Simulation summary

Crystal; Symmetry; System; Functional; Remark; Computed band gap [eV]; experiment
Cs2ThI6 (cesium thorium iodide); Fm-3m; -; HSE06; -; 4.0; -
Sc2Sb4O8BrCl; I4/mmm; -; GW (G₀W₀@HSE06); -; 2.3; -
BaCrF6 (barium chromium fluoride); R-3m; antiferromagnetic order between adjacent (10-11) planes; r²SCAN; doubtful: the run may have ended in a false, metastable or unconverged electronic or spin state; 0.0; -
HfTi2Si3 (hafnium titanium silicide); C2; -; HSE06; -; 0.0; -
Li2PbMnCl6 (lithium lead manganese chloride); P-1; magnetic configuration: parallel; HSE06+SOC; -; 3.7; -
intermetallic TiRhPtCu; Pmmm; at 4.5 GPa; r²SCAN+D3(BJ)-ATM; -; 0.0; -
Sr2LuInTe4; P2/m; -; mBEEF; -; 0.3; -
Mo3Se3S2Te; Cm; -; rev-vdW-DF2; -; 0.6; -
In3Al5As3Sb5; R3m; fixed Ga3Al5As3Sb5 cell; r²SCAN0+SOC; -; 1.2; -
InCu7O4 (indium copper oxide); C2/m; -; PBEsol0; -; 1.8; -
Pb2Cd3Se3Te2; R3m; -; PBEsol; -; 0.8; -
perovskite SrBiO3; -; ε_biax = -1.5% in the (010) plane; PBEsol; -; 0.4; -
Sc4Li4Te7Se; R3m; -; GW (G₀W₀@r²SCAN); -; 1.5; -
ZrPt3Se5Te3; P3m1; +2.25% [11-20]/[1-100] shear strain; MS-PBEl; -; 0.0; -
MgSc2SiN4; I-42m; on the lattice of MgGa2SiN4; DSH; -; 4.0; -
C15 CaPd2; Fd-3m; -; r²SCAN; -; 0.0; -
Hf4NiGaN2 (hafnium nickel gallium nitride); P-6m2; -; optB88-vdW; -; 0.0; -
Bi2Te3; P-3m1; -; HSE06+D3; -; 1.1; Bi2Te3 (R-3m): band gap 0.14 eV (298 K, indirect)
C2I4O2Pt2; C2/c; -1.6% biaxial strain in the (010) plane; HSE06+D3(BJ); -; 2.6; -
Au2SiSe3; Cmc2_1; -; SCAN; -; 1.4; -
Rb3TcH6 (rubidium technetium hydride); Fm-3m; -; HSEsol; -; 0.6; -
AlGa2N3 (aluminum gallium nitride); Cmc2_1; -4.5% [001] uniaxial strain; PBEsol; -; 2.6; AlGa2N3 (alloy, P63mc): band gap 4.09 eV (film, photoluminescence peak)
SrGeBr6; Fm-3m; -; HSE06; -; 1.3; -
Y2CoMnCSi2; Cm; -; r²SCAN; -; 0.0; -
ordered K0.2Na0.8Cl; Immm; -; HISS+SOC; -; 7.0; -
Nb2BiN6; C2/m; -; optB88-vdW; -; 0.0; -
CaSbO3; R-3; -; HSE06; -; 2.5; -
CH3SiNO; Pnma; ε_biax = -2% in the (001) plane; HSE06+D3; -; 7.1; -
beta-acetonitrile (methyl cyanide); Cmc2_1; at 2 GPa; HSE12; -; 8.2; -
TaMo6Cr; C2/m; Cmmm order; HSE06; -; 0.0; -
Mn3GaVSe8 (manganese gallium vanadium selenide); R3m; ε_biax = +0.5% in the (0001) plane; r²SCAN; doubtful; 0.0; -
intermetallic AuNi2InSn4; P-3m1; +1% biaxial (11-20) strain at constant perpendicular cell length; PBEsol; -; 0.0; -